Computed values

* RbPaS3 (I4/mcm): r2SCAN+rVV10 magnetic moment 0.00 μB/atom
* NaNbSe2 (sodium niobium selenide) (P6_3/mmc): r2SCAN+rVV10 formation energy -1.19 eV/atom
* DyPdGe2 (dysprosium palladium germanide) (Immm): DFT (PBE) (remark: 4f moments left out) magnetic moment 0.00 μB/atom
* FeSeBr (Pca21): r2SCAN+rVV10 magnetic moment 0.00 μB/atom
* FeCoSi (iron cobalt silicide) (Pnma): DFT (PBE) volume 11.0 Å³/atom
* CsTaI6 (cesium tantalum iodide) (R-3): rev-vdW-DF2 formation energy -0.74 eV/atom
* Rb2NaScAs2O6 (P-3m1): DFT (r2SCAN) calculated band gap 3.76 eV
* Ni5Zr3Te6 (nickel zirconium telluride) (P3): r2SCAN+rVV10 formation energy -0.65 eV/atom
* Cs6BiH2I (Imm2): r2SCAN+rVV10 magnetic moment 0.00 μB/atom
* spinel Y2CdS4: r2SCAN+rVV10 magnetic moment 0.00 μB/atom
* Yb2NiGa (Amm2): r2SCAN+U energy of the trivalent state above the divalent one 0.16 eV per ion, shrinkage in volume from the divalent to the trivalent state 12.2 %
* intermetallic Mg5CdSn3 (P3m1): DFT (r2SCAN) volume 25.9 Å³/atom
* BaCdCo2O5 (barium cadmium cobalt oxide) (P4/mmm): r2SCAN+U+rVV10 density 6.78 g/cm³, states at Fermi level 0.359 per eV per atom
* ZrTiC2 (zirconium titanium carbide) (Pmmn): a learned potential, on a structure that the potential relaxed and DFT didn't volume by a learned potential, on a structure that it relaxed and DFT didn't 11.48 Å³ per atom, formation energy by a learned potential, on a structure that it relaxed and DFT didn't -0.901 eV per atom, energy above rivals by a learned potential, on a structure that it relaxed and DFT didn't 68 meV per atom
* BaRh4Ge4 (I4/m), no spin: DFT (r2SCAN) density 7.50 g/cm³, cohesive energy 4.88 eV/atom, states at Fermi level 0.318 per eV per atom
* wurtzite gallium arsenide, gap: HSE06, wavelength: 589, thickness: 500: r2SCAN with independent particles and HSE06's gap, at long wavelengths long-wave refractive index by independent particles 3.20, long-wave birefringence by independent particles 0.040 [experiment: GaAs (cubic -43m, F-43m): refractive index = 3.6]
* YScSbF (I4/mmm): r2SCAN+rVV10 formation energy -2.09 eV/atom
* Li2BaSrBi2 (P-3m1): DFT (r2SCAN) density 5.77 g/cm³, energy above competing phases 2 meV/atom, cohesive energy 2.94 eV/atom
* intermetallic PdCu4Zn2Sn (R3m): DFT (r2SCAN) calculated band gap 0.00 eV
* barium hexafluorosilicate (R-3m): DFT (r2SCAN) electronic permittivity by r2SCAN 2.14
* Ba3VO3(BO3) (P-1): r2SCAN+U density 4.82 g/cm³
* Sr3Mg3P4 (Cmc21): hybrid DFT (HSE06) calculated least direct gap 2.25 eV
* Ni5Sb2 (nickel antimonide) (C2/m): DFT (PBE) formation energy -0.15 eV/atom [experiment: Ni5Sb2 (β'): formation enthalpy = -153 kJ/mol]
* LaSnP2 (P4/nmm): DFT (PBE) formation energy -0.70 eV/atom
* Li2CoInO4 (lithium cobalt indium oxide) (P2/c): r2SCAN+U volume 9.4 Å³/atom
* LiMoF4 (P-1): DFT (r2SCAN) magnetic moment 0.00 μB/atom
* Ta4C2N (R-3m): DFT (r2SCAN) formation energy -0.82 eV/atom
* Ruddlesden-Popper barium orthostannate: DFT (r2SCAN) volume 16.4 Å³/atom [experiment: volume = 16.17 Å³/atom (diffraction)]
* LiTaCo2H6 (lithium tantalum cobalt hydride) (P4/mmm): DFT (r2SCAN) formation energy -0.07 eV/atom
* palladium trifluoride (P-31c): DFT (r2SCAN) formation energy -1.48 eV/atom [experiment: PdF3 (R-3): formation enthalpy = -482 kJ/mol]
* Mn3Ni5Be8 (I4/mmm): r2SCAN+rVV10 formation energy -0.31 eV/atom
* NbFe2P2 (niobium iron phosphide) (Pnma): DFT (r2SCAN) volume 12.2 Å³/atom